{"formula": "NaCl", "case": "(110) facet, thickness t = 6.0 Å", "xc": "PBE0@PBE", "CBM depth below vacuum [eV]": 1.47, "experimental value": "NaCl (Fm-3m): electron affinity = 0.5 eV"}
{"formula": "BiSbSeTe2", "sg": "P2/m, #10", "case": "nanosheet, 1 monolayer", "xc": "PBE+D3(BJ)", "CBM depth below vacuum [eV]": 4.36}
{"formula": "TiO2", "sg": "Pnma", "case": "(001) surface, 18.0 Å film", "xc": "PBE", "CBM depth below vacuum [eV]": 3.91, "experimental value": "TiO2 (phase not stated): electron affinity = 3.9 eV"}
{"formula": "M'-LuTaO4", "sg": "P2/c, #13", "case": "(010) facet, thickness t = 5.4 Å", "xc": "r2SCAN", "CBM depth below vacuum [eV]": 2.91}
{"formula": "rocksalt PbSe", "case": "(110) facet, thickness t = 19.8 Å", "xc": "PBEsol", "CBM depth below vacuum [eV]": 4.39, "experimental value": "PbSe (Fm-3m): electron affinity = 4.2 eV"}
{"formula": "Li2CdZnP2", "sg": "R3m, #160", "case": "(11-20) facet, thickness t = 8.4 Å", "xc": "PBE0@PBE", "CBM depth below vacuum [eV]": 2.55}
{"formula": "PbC2O4", "sg": "P-1, #2", "case": "nanosheet, 2-layer slab", "xc": "rev-vdW-DF2", "CBM depth below vacuum [eV]": 3.04}
{"formula": "In3P2Sb", "sg": "Imm2, #44", "case": "(100) facet, thickness t = 8.6 Å", "xc": "PBEsol", "CBM depth below vacuum [eV]": 3.92}
{"formula": "orthorhombic GeSe", "case": "nanosheet, 1 monolayer", "xc": "rev-vdW-DF2", "CBM depth below vacuum [eV]": 3.54, "experimental value": "GeSe (Pnma): electron affinity = 4.27 eV (ionisation energy less the band gap)"}
{"formula": "PtS2", "sg": "P-3m1, #164", "case": "nanosheet, 1 monolayer", "xc": "PBEsol", "CBM depth below vacuum [eV]": 4.38}
{"formula": "CrI3", "case": "nanosheet", "xc": "HSE06", "CBM depth below vacuum [eV]": 4.49}
{"formula": "Sb2Se3", "sg": "Pnma", "case": "sheet, 2 layers", "xc": "r2SCAN+rVV10", "CBM depth below vacuum [eV]": 4.22, "experimental value": "Sb2Se3 (Pnma): electron affinity = 4.15 eV"}
{"formula": "GeSiO4", "sg": "Cc, #9", "case": "(010) facet, thickness t = 13.3 Å", "xc": "PBE", "CBM depth below vacuum [eV]": 4.79}
{"formula": "ZrTiO4", "sg": "Pmn21, #31", "case": "(100) facet, thickness t = 3.9 Å", "xc": "PBE", "CBM depth below vacuum [eV]": 3.35}
{"formula": "HfSSe", "sg": "P3m1, #156", "case": "nanosheet, 3-layer slab", "xc": "PBE+D3(BJ)", "CBM depth below vacuum [eV]": 5.09}
{"formula": "GeO2", "case": "film, in (001) orientation,, film thickness ~7 Å", "xc": "HSE06@PBE", "CBM depth below vacuum [eV]": 6.18}